* α-quartz GeO2(0001) surface (space group P3221), 5.7 Å slab: PBEsol IP 8.14 eV
* Ga3Al2As5 (space group Imm2), (100) surface, 6.1 Å film: SCAN IP 5.39 eV
* monoclinic As2S3 (space group P21/c), 2D slab, layer count 1: PBE+D3(BJ) IP 5.79 eV
* hexagonal BP (space group P63/mmc), 2D slab, 3 layers thick: r2SCAN IP 5.34 eV
* Cs2SnI6 double perovskite(111) surface, 20.0 Å slab: PBEsol+D3(BJ) IP 5.59 eV; vs experiment: Cs2SnI6 (Fm-3m): ionisation energy 5.94 eV (powder, 300 K, UPS)
* cubic IrSi(001) surface (space group P213), 4.7 Å slab: r2SCAN IP 4.85 eV
* milotaite (PdSbSe), (001) surface plane, 6.3 Å slab: PBE IP 4.73 eV
* rhombohedral MoAsBr (space group R3m), 2D slab, layer count 1: LDA (remark: doubtful) IP 6.05 eV
* zinc-blende AlAs(110) surface, 4.1 Å slab: r2SCAN IP 5.95 eV; vs experiment: AlAs (F-43m): ionisation energy 6 eV
* wurtzite GaP(11-20) surface (space group P63mc), 7.6 Å slab: PBE IP 5.58 eV; vs experiment: GaP (F-43m): ionisation energy 6.01 eV
* tetragonal Cd3F2Br4(100) surface (space group I4/mmm), 15.8 Å slab: LDA IP 7.06 eV
* monoclinic HfSnS2Se2 (space group Pm), 2D slab, layer count 1: HSE06 (remark: doubtful) IP 6.23 eV
* GeTe, 2D slab: BLYP IP 3.75 eV
* beta-Li2SO4(100) surface (space group P21/c), 8.1 Å slab: PBEsol IP 7.21 eV
* monoclinic InGa2Al2As5(010) surface (space group Cm), 4.1 Å slab: PBE0@PBE IP 6.12 eV
* monoclinic In2GaSe3 (space group Cm), 2D slab, layer count 1: LDA (remark: doubtful) IP 5.94 eV
* zinc-blende CdSe(110) surface, 13.2 Å slab: HSE06@PBE IP 6.25 eV; vs experiment: CdSe (wurtzite, P63mc): ionisation energy 6.62 eV ((110) face, photothreshold)
* cubic Na2S(110) surface (space group Fm-3m), 6.8 Å slab: HSE06@PBE IP 5.25 eV
* SnGeS4, neutral Ge vacancy in a sheet, 24-atom cell: LAK IP 6.46 eV
* monoclinic BiSbTe3 (space group C2/m), 2D slab, 2 layers thick: PBE+D3(BJ) IP 4.79 eV
* YAlInN3 (space group P3m1), (11-20) surface, 6.5 Å film: r2SCAN IP 3.90 eV
* tetragonal InAl2As3(100) surface (space group I-4m2), 6.2 Å slab: PBEsol IP 5.13 eV
* monoclinic AgInI4 (space group P2/m), 2D slab, 3 layers thick: HSE06@PBE IP 6.26 eV
* rhombohedral CaPbS2(11-20) surface (space group R-3m), 6.1 Å slab: LDA IP 4.13 eV
* monoclinic BiSb3S3Te3 (space group Cm), 2D slab, 2 layers thick: PBE+D3(BJ) (remark: doubtful) IP 5.81 eV
* monoclinic SnPtS4 (space group C2/m), 2D slab, 2 layers thick: LDA IP 6.17 eV
* trigonal In4As3Sb(11-20) surface (space group P3m1), 11.1 Å slab: r2SCAN IP 5.04 eV
* hexagonal BiTeCl (space group P63mc), 2D slab, layer count 1: HSE06@PBE (remark: doubtful) IP 7.17 eV
* trigonal AlB2N3(11-20) surface (space group P3m1), 8.2 Å slab: revPBE+D3(BJ) IP 5.12 eV
* GeSi2 (space group C2/m), (100) surface, 5.8 Å film, hydrogen-capped: LDA IP 4.96 eV
* rhombohedral Ca2PI(11-20) surface (space group R-3m), 12.9 Å slab: r2SCAN IP 3.95 eV
* rutile-type ZrO2 (space group P42/mnm), (100) surface, 9.7 Å film: PBEsol IP 7.60 eV